compound  symmetry  method  V/N [A^3/atom]  experiment
hexagonal WSi2  P6222  PBEsol  13  WSi2 (I4/mmm): volume 13.48 Å³/atom (diffraction)
SrLi$_3$  Fm$\bar{3}$m  PBEsol  30  -